DFT results

- monoclinic ordered BiSbSe₁.₅TeS₀.₅ in Cm, no. 8: hybrid DFT (HSE06) (remark: doubtful: it includes the strain energy of another functional's geometry) energy of mixing from Bi2Sb2Se3Te3 and Bi2Sb2Se3S3 in the Cm structure 20.70 meV/atom
- orthorhombic Sb₂Se₃ in Pnma, no. 62, two-dimensional (2D) nanosheet, layer count 3: PBE+D3(BJ) cleavage energy 0.56 J/m²
- rhombohedral TaCu in R3̄m, no. 166, (101̄0) surface plane, film 6.4 angstroms in thickness: DFT (PBEsol) density of states within about 0.2 eV of the Fermi level 0.950 states/eV per atom
- tetragonal RbTaO₃ in P4mm, no. 99: HSE06@PBE theoretical band gap 4.18 eV
- tetragonal SnSi₂CGe₂ in I4̄m2, no. 119, (100) surface plane, film 5.5 angstroms in thickness: WC work function 4.80 eV
- tetragonal PaC₂ in I4/mmm, no. 139, (001) surface plane, film 9.1 angstroms in thickness: DFT (PBEsol) surface energy 1.72 J/m²
- orthorhombic Cs₂SnBr₂I₄ in Imm2, no. 44, (110) surface plane, film 13.7 angstroms in thickness: RPBE theoretical smallest direct gap 0.687 eV [expt.: Cs2SnBr2I4 (alloy, Fm-3m): band gap 1.4 eV (film, from diffuse reflectance spectra)]
- MoSSe, Ta incorporated on the Mo sublattice (Ta_Mo) in a sheet, on 1 of 12 sublattice sites: HSEsol (remark: doubtful) ionization potential 5.74 eV
- triclinic Sb₂SeTe₂ in P1, no. 1: PBE+D3(BJ) theoretical gap between filled and empty levels 0.121 eV
- KTlTiF6 in P3m1: DFT (PBEsol) mean electronic relative permittivity 2.796, long-wavelength refractive index (mean over directions) 1.672, birefringence (extraordinary less ordinary index) -0.038
- rhombohedral CaCl₂ in R3̄m, no. 166, two-dimensional (2D) nanosheet, layer count 3: DFT (LDA) theoretical band gap 5.15 eV [expt.: bulk CaCl2 (Pnnm): band gap 10.5 eV (single crystal, XPS and quantum yield)]
- WReS3Te in P21/m, Cl substituting for S (site 3 of 3), 1 in 12: r2SCAN+rVV10 density of states within about 0.4 eV of the Fermi level 0.349 states/eV per atom
- monoclinic ordered Sc₀.₅In₀.₁₂₅Al₀.₂₅Ga₀.₁₂₅N in P2/m, no. 10, Si incorporated on the Al sublattice (Si_Al), on 1 of 4 sublattice sites: PET-OMAD-S (machine-learned potential) substitution energy 0.90 eV
- 2H-SnS₂ in P3̄m1, no. 164, two-dimensional (2D) nanosheet, layer count 2: r2SCAN+D3(BJ) theoretical smallest direct gap 2.060 eV [expt.: bulk SnS2 (CdI2 type, P-3m1): smallest direct gap 2.88 eV (single crystal, forbidden direct transitions, optical absorption)]
- TaWO4 in Cmmm: DFT (PBE) (remark: doubtful) density of states within about 0.2 eV of the Fermi level 0.448 states/eV per atom
- hexagonal Au₂AgSn in P6̄m2, no. 187: DFT (LDA) elastic constant C44 35.92 GPa